Formula  Symmetry  System  lab value  Functional  Remark  Result
lanthanum yttrium hafnium oxide LaYHf2O7  Imma, #74  -  -  DFT-PBE  doubtful: it includes the strain energy of another functional's geometry  formation energy per atom -3.5 eV atom⁻¹
scandium indium gallium oxide Sc2InGaO6  P-6m2, #187  -  -  SevenNet-0+D3(BJ) (machine-learned potential)  -  formation energy per atom -2.7 eV atom⁻¹
tungsten vanadium oxide WVO4  Cmmm, #65  -  -  DFT-PBEsol  -  electronic density of states near the Fermi level (within about 0.2 eV) 0.549 states/eV per atom
zinc-blende GaSb  F-43m  -  microindentation hardness 469 kgf/mm², longitudinal speed of sound 4.26 km/s (298 K), transverse speed of sound 2.52 km/s, Debye temperature 269 K (from the low-temperature elastic constants, on a single crystal)  DFT-PBEsol  -  empirically estimated Vickers hardness 4.586 GPa; isotropic aggregate VP 4.047 km s⁻¹; transverse sound velocity vt of the polycrystalline aggregate 2.337 km s⁻¹; Debye temperature from elastic constants 252.6 K
titanium zirconium germanide TiZrGe  Cmcm, #63  -  -  MACE-MPA-0 (machine-learned potential)  -  volume 18 Å^3/atom
niobium aluminum boride NbAlB4  Pmmm, #47  (100) in-plane biaxial strain of +2.4%  -  DFT-PBE  -  longest B–neighbour distance in the first coordination sphere 1.837 Å; out-of-plane strain normal to (100) -0.850 %
Zn2SSe  P-4m2  -  -  LAK  -  volume 22 Å^3/atom
hexagonal BN  -  (0001) in-plane biaxial strain of -1.5%  BN (hexagonal (layered), P63/mmc): smallest direct gap 6.42 eV (film, 300 K, photocurrent excitation spectroscopy)  GW (G₀W₀@PBE)  -  calculated lowest direct band-gap energy E_dir 5.307 eV